With OFR2, we obtain for Zr2Ti2GeSi in P4mm (+2% biaxial strain in the (001) plane, other dimensions held) a N(E) within ~0.2 eV of EF of 0.876 states/eV per atom, an elastic strain energy of 12.69 meV per atom and a direction-averaged in-plane stress σip (positive for tension) of 5.723 GPa.

Calculations on SnTi4AgC2 in P-6m2, hexagonal with r²SCAN yield a volume of 14.5 Å3/atom.

Calculations on ordered In0.6Ga0.2Al0.2N in R3m, rhombohedral (+1.5% biaxial strain in the (10-10) plane) with DFT-LDA yield a computed energy band gap of 0.21 eV.

With rSCAN, we obtain for Cu2Au in Immm a computed energy band gap of 0.00 eV.

With r²SCAN, we obtain for AlIn2Y in P4/mmm, tetragonal (remark: doubtful) a N(E) within ~0.2 eV of EF of 0.435 states/eV per atom and an average electron speed at the Fermi level of 6.559 10⁵ m/s.

Calculations on ω-Fe in P6/mmm with r²SCAN (remark: without LO-TO splitting) yield a top zone-centre optical mode of 278 1/cm.

Calculations on Sc7InO12 in Pm with r²SCAN yield an electron effective mass m* of 1.28 mₑ.

Calculations on half-Heusler PtScSb with r²SCAN yield a directionally averaged hole effective mass (harmonic mean) of 0.208 mₑ.

With HSE06+D3(BJ), we obtain for ordered GaTe0.75Se0.25 in P3m1, trigonal (at 3 GPa) a volume of 25.6 Å3/atom.

Calculations on AlNi2Lu2 in Immm, orthorhombic with GGA-PBEsol yield a minimum optical phonon frequency ω_min at the Γ point (imaginary modes negative) of 107.7 1/cm.

With optB88-vdW, we obtain for ordered W1.5Mo0.5Co in Fmm2, orthorhombic (on the lattice of Nb3MoCo2) a N(E) within ~0.2 eV of EF of 1.044 states/eV per atom.

Calculations on BaSrMgP2 in Cmc21 with r²SCAN yield a formation energy of -1.24 eV/atom.

Calculations on hexagonal La2O3 in P-3m1 with SCAN yield a computed energy band gap of 4.22 eV. When it is measured, the band gap is 5.4 eV.

With HSE, we obtain for Ta2SrO6 in Pbam, orthorhombic a volume of 13.4 Å3/atom. In experiments on Ta2SrO6 (Pnma), the volume is 13.12 Å³/atom (diffraction).

With r²SCAN, we obtain for In5Mg3Ni4 in P-43m, cubic (remark: without LO-TO splitting) a top zone-centre optical mode of 242 1/cm.

Calculations on GaRhCo5Mo in Pmmm, orthorhombic with DFT-LDA yield a total magnetic moment per atom of 0.00 μB/atom.

With DFT-LDA, we obtain for ordered Cs0.5Rb0.5LiSe in P4mm, tetragonal an electron effective mass m* of 0.25 mₑ.

Calculations on CrVMoNbC2 in P4mm, tetragonal with SevenNet-0 (machine-learned potential) yield a volume of 11.4 Å3/atom.

Calculations on AlPt4Ti in Cmmm, orthorhombic (+1% biaxial strain in the (001) plane) with PET-MAD-S 1.6 (machine-learned potential) yield an elastic strain energy of 1.930 meV per atom and a direction-averaged in-plane stress σip (positive for tension) of 2.023 GPa.

With DFT-LDA, we obtain for CdNa2GeS4 in I-4, tetragonal a formation energy of -0.85 eV/atom.

Calculations on In5Sb3Se3 in Pmm2, orthorhombic with PBE0 yield a computed direct gap Eg,dir of 1.140 eV.

With rVV10, we obtain for TiZr2Se4S2 in C2/m, monoclinic (remark: without LO-TO splitting) a top zone-centre optical mode of 308 1/cm.

With r²SCAN+rVV10, we obtain for AlCoGe in P4/nmm, tetragonal (+2% biaxial strain in the (110) plane) a computed energy band gap of 0.00 eV.

Calculations on Li2PtH4 in I4/mmm with MS2 yield a volume of 9.2 Å3/atom.